First-principles data

Calculations on LiNi2F6 (P42nm) with PBE+U yield a lattice constant a of 4.640 Å and a lattice constant c of 9.104 Å.

Calculations on Nb<sub>2</sub>C (P-3m1, #164) (+1% (0001) biaxial strain, out-of-plane dimension fixed) with DFT-PBEsol yield a lowest optical phonon at the zone centre (negative if imaginary) of 152.0 cm⁻¹.

With DFT (LDA), we obtain for NaCl-type ErSb (biaxially strained by +1% in the (111) plane) a density of states within about 0.2 eV of the Fermi level of 8.404 states/eV per atom, a mean Fermi velocity of 0.427 10⁵ m/s, a spin polarisation near the Fermi level of -94.44 % and a largest spin moment on one atom of 2.517 μB. Experimentally, unstrained ErSb (Fm-3m) has an ordered moment of 7 μB (powder, for Er, neutron diffraction).

With r2SCAN+rVV10, we obtain for Ni<sub>5</sub>Pd<sub>2</sub>PtSi<sub>8</sub> (Pm, #6) (biaxially strained by -1.5% in the (100) plane) a density of states within about 0.4 eV of the Fermi level of 0.252 states/eV per atom.

Calculations on wurtzite CdSe (P6<sub>3</sub>mc, #186) with DFT-PBEsol yield a volume of 28.3 Å³ per atom. Experiment gives it a volume of 28.05 Å³/atom (diffraction).

Calculations on AuInO (Cmme, #67) (under an applied pressure of 9 GPa) with DFT-PBEsol yield a volume of 16.9 Å³ per atom.

With PBEsol+D3(BJ), we obtain for Ga2PSb (R3m) (at 2 GPa) (remark: doubtful) a density of states within about 0.2 eV of the Fermi level of 0.034 states/eV per atom.

With SCAN, we obtain for MoSSe (P-6m2) (+1.5% biaxial strain in the (0001) plane, other dimensions held) a calculated smallest direct gap of 0.741 eV.

With DFT-PBEsol, we obtain for B3 AlP (biaxially strained by +1% in the (110) plane) a static dielectric constant of 10.6. Experiment gives unstrained AlP (F-43m) a static permittivity of 9.8 (300 K).

With DFT-PBEsol, we obtain for wurtzite MgTe (P63mc) (at 4 GPa) a lattice constant a of 4.423 Å, a lattice constant c of 7.182 Å, a density of 4.145 g/cm³, a mean distance to the nearest neighbour of 2.702 Å, a shortest distance from Mg to its first shell of neighbours of 2.702 Å and a longest distance from Mg to its first shell of neighbours of 2.708 Å. As measured, MgTe (wurtzite, P63mc) at ambient pressure has a = 4.53, c = 7.406 Å (300 K) and a density of 3.85 g/cm³.

With r2SCAN+rVV10, we obtain for WZrC (P4<sub>2</sub>/mcm, #132) (remark: doubtful: it includes the strain energy of another functional's geometry) a formation energy of 0.07 eV per atom.

Calculations on GeVCSn (R3m) with DFT (LDA) yield a volume of 17.0 Å³ per atom.

Calculations on Sn<sub>2</sub>AuNi<sub>5</sub> (Amm2, #38) (uniaxial strain ε = -4.5% along [010]) with DFT-PBE yield a calculated band gap of 0.00 eV.

With AM05, we obtain for GaInN2 (C2/m) a volume of 11.2 Å³ per atom.

With DFT-r2SCAN, we obtain for hexagonal La2O3 (P-3m1) (+2.25% biaxial strain in the (0001) plane) a calculated smallest direct gap of 4.375 eV. In the lab, La2O3 (C-form, Ia-3) shows an optical gap of 5.6 eV (film, onset of strong absorption, UV absorption edge).

Calculations on ordered Cd<sub>0.5</sub>Zn<sub>0.5</sub>In<sub>2</sub>O<sub>4</sub> (F-43m, #216) with MACE-MPA-0 (machine-learned potential) (remark: without LO-TO splitting) yield a highest zone-center phonon frequency of 596 cm⁻¹.